{"formula": "MgCdSSe", "sg": "Pmm2", "case": "-3% biaxial strain in the (001) plane, other dimensions held", "xc": "r2SCAN", "theoretical smallest direct gap [eV]": 2.372}
{"formula": "GaAlO3", "sg": "R3c", "case": "+0.8% biaxial strain in the (0001) plane", "xc": "HSE06@PBE", "theoretical smallest direct gap [eV]": 5.229, "observed": "GaAlO3 (alloy, R-3c): band gap 6.45 eV (film, XPS energy-loss onset)"}
{"formula": "BiTaO4", "sg": "P-4m2", "xc": "HSE06", "theoretical smallest direct gap [eV]": 2.453, "observed": "BiTaO4 (P-1): band gap 2.77 eV (powder, UV-visible diffuse reflectance)"}
{"formula": "HfZr2TiO8", "sg": "C222", "case": "+3% biaxial strain in the (001) plane, other dimensions held", "xc": "PBEsol", "theoretical smallest direct gap [eV]": 2.889}